| Crystal | Space group | experiment | Method | Remark | Highest optical phonon frequency at Γ [cm⁻¹] |
|---|---|---|---|---|---|
| MnCrNbO₆ | P4₂nm | - | r2SCAN+U | without LO-TO splitting | 821 |
| copper indium sulfide (CuInS₂) | Pna2₁ | CuInS2 (I-42d): highest zone-centre phonon 328 cm⁻¹ (infrared spectroscopy) | DFT (r2SCAN) | without LO-TO splitting | 331 |
| Fe3Al2Si4 | Cmcm | - | DFT (r2SCAN) | without LO-TO splitting | 481 |
| YbBO3 | R-3c | - | DFT (r2SCAN) | without LO-TO splitting | 1230 |
| magnesium dititanate (MgTi₂O₅) | Cmcm | highest zone-centre phonon 784 cm⁻¹ (at room temperature, by Raman spectroscopy, on a powder) | DFT (r2SCAN) | without LO-TO splitting | 983 |
| VSb3Se8 | R-3m | - | r2SCAN+rVV10 | without LO-TO splitting | 273 |
| In₂WO₄ | P3̄m1 | - | r2SCAN+U | has imaginary modes; without LO-TO splitting | 937 |
| YSc2N3 | P-3m1 | - | DFT (r2SCAN) | without LO-TO splitting | 634 |
| LaAl4 | I4/mmm | - | DFT (r2SCAN) | without LO-TO splitting | 369 |
| AuSb₂Xe₂F₁₂ | P1̄ | - | r2SCAN+rVV10 | without LO-TO splitting | 676 |
| lanthanum trifluoride (LaF₃) | Pmmn | - | DFT (r2SCAN) | without LO-TO splitting | 443 |
| cuprous sulfate (Cu₂SO₄) | Fddd | - | r2SCAN+rVV10 | without LO-TO splitting | 1121 |
| Tl2Sn2S5 | C2/c | - | r2SCAN+rVV10 | without LO-TO splitting | 350 |
| BaSnV₂O₈ | C2/m | - | DFT (r2SCAN) | without LO-TO splitting | 960 |
| Ba₂CdBr₆ | P2₁/c | - | r2SCAN+rVV10 | without LO-TO splitting | 171 |
| ussingite (Na₂AlSi₃O₈(OH)) | - | - | DFT (r2SCAN) | without LO-TO splitting | 2356 |
| Y₂PdO₄ | Pbca | - | DFT (r2SCAN) | without LO-TO splitting | 607 |
| BaSrMgAsP | Cmc2₁ | - | r2SCAN+rVV10 | without LO-TO splitting | 305 |
| Sr₂RhF₇ | P2₁/c | - | DFT (r2SCAN) | without LO-TO splitting | 556 |
| ZnSc₂F₈ | C2/m | - | DFT (r2SCAN) | without LO-TO splitting | 606 |
| Ba5(BO3)3Br | C2221 | - | DFT (r2SCAN) | without LO-TO splitting | 1270 |
| Cs3SiF7 | P4/mbm | - | DFT (r2SCAN) | without LO-TO splitting | 746 |
| SrMn(CO₃)₂ | R3̄ | - | r2SCAN+U | without LO-TO splitting | 1430 |
| IrGe | Pnma | - | DFT (r2SCAN) | without LO-TO splitting | 263 |